First-principles data

Ba2CaNiPd in C2/m / r²SCAN / largest atomic magnetic moment 0.08 μB / magnetization 0.01 T / magnitude of the spin polarization at the Fermi level 8 %
lithium nickel oxide (Li2NiO2) in P-3m1 / r²SCAN / largest atomic magnetic moment 1.63 μB / magnetization 0.00 T / ferromagnetic stabilization energy relative to the lowest competing magnetic order -1 meV per magnetic atom
Ti3WRe intermetallic in R3m / r²SCAN / largest atomic magnetic moment 0.16 μB / magnetization 0.05 T / magnitude of the spin polarization at the Fermi level 16 % / ferromagnetic stabilization energy relative to the lowest competing magnetic order 1 meV per magnetic atom
praseodymium cadmium cobalt oxide (PrCdCo2O6) in R32 / r²SCAN (remark: 4f moments left out; the magnetic order is undecided) / largest atomic magnetic moment 1.59 μB / magnetization 0.39 T / magnitude of the spin polarization at the Fermi level 57 % / ferromagnetic stabilization energy relative to the lowest competing magnetic order 5 meV per magnetic atom
Na2Ti2As2N in I4/mmm / r2SCAN+rVV10 (remark: the magnetic order is undecided) / largest atomic magnetic moment 0.26 μB / magnetization 0.07 T / magnitude of the spin polarization at the Fermi level 67 % / ferromagnetic stabilization energy relative to the lowest competing magnetic order 1 meV per magnetic atom
ferric selenide (Fe2Se3) in Imm2 / r²SCAN / largest atomic magnetic moment 3.39 μB / magnetization 0.00 T / ferromagnetic stabilization energy relative to the lowest competing magnetic order -503 meV per magnetic atom
ruthenarsenite (ruthenium monoarsenide) / r²SCAN / largest atomic magnetic moment 0.32 μB / magnetization 0.00 T / magnitude of the spin polarization at the Fermi level 0.0 % / ferromagnetic stabilization energy relative to the lowest competing magnetic order -13 meV per magnetic atom
sodium calcium iron fluoride (NaCaFeF6) in P3 / r²SCAN / largest atomic magnetic moment 4.03 μB / magnetization 0.00 T / ferromagnetic stabilization energy relative to the lowest competing magnetic order -1 meV per magnetic atom
vanadyl dibromide (VOBr2) in Immm / r2SCAN+rVV10 / largest atomic magnetic moment 0.80 μB / magnetization 0.00 T / ferromagnetic stabilization energy relative to the lowest competing magnetic order -1 meV per magnetic atom
niobium iron boride (NbFeB) in P-62m / PBEsol (remark: the magnetic order is undecided) / largest atomic magnetic moment 0.74 μB / magnetization 0.02 T / magnitude of the spin polarization at the Fermi level 6 % / ferromagnetic stabilization energy relative to the lowest competing magnetic order -1 meV per magnetic atom
1T-LiTiS2 in P-3m1 / r2SCAN+rVV10 (remark: the magnetic order is undecided) / largest atomic magnetic moment 0.62 μB / magnetization 0.15 T / magnitude of the spin polarization at the Fermi level 27 % / ferromagnetic stabilization energy relative to the lowest competing magnetic order 2 meV per magnetic atom
NaBaNiGa intermetallic in Cmcm / r²SCAN (remark: the magnetic order is undecided) / largest atomic magnetic moment 0.23 μB / magnetization 0.02 T / magnitude of the spin polarization at the Fermi level 2 % / ferromagnetic stabilization energy relative to the lowest competing magnetic order 0.0 meV per magnetic atom
sodium strontium nickel germanide (Na3SrNiGe) in P21/m / r²SCAN (remark: the magnetic order is undecided) / largest atomic magnetic moment 0.19 μB / magnetization 0.00 T / magnitude of the spin polarization at the Fermi level 0.0 % / ferromagnetic stabilization energy relative to the lowest competing magnetic order -1 meV per magnetic atom
manganese rhodium hydride (Mn2RhH) in I-4m2 / r²SCAN / largest atomic magnetic moment 3.15 μB / magnetization 0.00 T / magnitude of the spin polarization at the Fermi level 0.0 % / ferromagnetic stabilization energy relative to the lowest competing magnetic order -73 meV per magnetic atom
lithium manganese nitride (LiMnN2) in P63/mmc / r²SCAN / largest atomic magnetic moment 0.93 μB / magnetization 0.00 T / ferromagnetic stabilization energy relative to the lowest competing magnetic order -30 meV per magnetic atom
O3-type sodium titanium disulfide / r²SCAN (remark: the magnetic order is undecided) / largest atomic magnetic moment 0.77 μB / magnitude of the spin polarization at the Fermi level 0.0 %
NbFeRu2 intermetallic in P4/mmm / r²SCAN / largest atomic magnetic moment 3.44 μB / magnetization 0.00 T / magnitude of the spin polarization at the Fermi level 0.0 % / ferromagnetic stabilization energy relative to the lowest competing magnetic order -6 meV per magnetic atom
manganese iron nitride (Mn2Fe2N) in P4/mmm / PBE / largest atomic magnetic moment 3.21 μB / magnetization 0.82 T / magnitude of the spin polarization at the Fermi level 42 %
CoF2 in P42/mnm / HSE06 / largest atomic magnetic moment 2.65 μB / magnetization 0.00 T / ferromagnetic stabilization energy relative to the lowest competing magnetic order -12 meV per magnetic atom [measured: ordered moment 2.57 μB (for Co, at a low temperature)]
sodium chromium titanium sulfide (NaCrTiS4) in Pm / r2SCAN+rVV10 / largest atomic magnetic moment 2.68 μB / magnetization 0.00 T / ferromagnetic stabilization energy relative to the lowest competing magnetic order -14 meV per magnetic atom
PbNi2I3Cl3 in P3 / r2SCAN+rVV10 / largest atomic magnetic moment 1.50 μB / magnetization 0.00 T / ferromagnetic stabilization energy relative to the lowest competing magnetic order -17 meV per magnetic atom
MnBr2 in Pnnm / r2SCAN+U+rVV10 / largest atomic magnetic moment 4.54 μB / magnetization 0.00 T / ferromagnetic stabilization energy relative to the lowest competing magnetic order -28 meV per magnetic atom [measured: MnBr2 (CdI2 type, P-3m1): ordered moment 5 μB (for Mn)]
BiMnMoTe4 in R3m / r2SCAN+rVV10 / largest atomic magnetic moment 4.46 μB / magnetization 0.00 T / ferromagnetic stabilization energy relative to the lowest competing magnetic order -1.4 meV per magnetic atom
Li3VF6 in C2/m / r2SCAN+U (remark: the magnetic order is undecided) / largest atomic magnetic moment 1.53 μB / magnetization 0.23 T / ferromagnetic stabilization energy relative to the lowest competing magnetic order 0.0 meV per magnetic atom
thorium manganese aluminum silicide (ThMn2Al2Si) in Cmmm / r²SCAN (remark: the magnetic order is undecided) / largest atomic magnetic moment 3.17 μB / magnetization 0.68 T / magnitude of the spin polarization at the Fermi level 47 % / ferromagnetic stabilization energy relative to the lowest competing magnetic order 3.2 meV per magnetic atom
titanium(II) fluoride (TiF2) in Fm-3m / r2SCAN+rVV10 / largest atomic magnetic moment 1.45 μB / magnetization 0.00 T / ferromagnetic stabilization energy relative to the lowest competing magnetic order -3.9 meV per magnetic atom
lanthanum vanadium manganese boride (LaVMnB6) in Imm2 / r²SCAN / largest atomic magnetic moment 2.33 μB / magnetization 0.35 T / magnitude of the spin polarization at the Fermi level 5 % / ferromagnetic stabilization energy relative to the lowest competing magnetic order 35.2 meV per magnetic atom
vanadium(III) oxide bromide (VOBr) in Pmmn / r2SCAN+rVV10 / largest atomic magnetic moment 1.49 μB / magnetization 0.00 T / ferromagnetic stabilization energy relative to the lowest competing magnetic order -14 meV per magnetic atom
Lu5Y2Pd4Ag2 in I4/mmm / r²SCAN (remark: the magnetic order is undecided) / largest atomic magnetic moment 0.22 μB / magnetization 0.04 T / magnitude of the spin polarization at the Fermi level 0.0 % / ferromagnetic stabilization energy relative to the lowest competing magnetic order -2 meV per magnetic atom
lithium hexafluoroferrate(III) (Li3FeF6) in R3 / PBE+U / largest atomic magnetic moment 4.00 μB / magnetization 0.00 T / ferromagnetic stabilization energy relative to the lowest competing magnetic order -1 meV per magnetic atom
CrS in C2/c / r²SCAN / largest atomic magnetic moment 3.31 μB / magnetization 0.00 T / ferromagnetic stabilization energy relative to the lowest competing magnetic order -104 meV per magnetic atom [measured: ordered moment 3.4 μB (monoclinic, for Cr, neutron diffraction)]
barium samarium copper oxide (BaSmCu2O5) in P4/mmm / r²SCAN (remark: 4f moments left out) / largest atomic magnetic moment 0.63 μB / magnetization 0.00 T / magnitude of the spin polarization at the Fermi level 0.0 % / ferromagnetic stabilization energy relative to the lowest competing magnetic order -70 meV per magnetic atom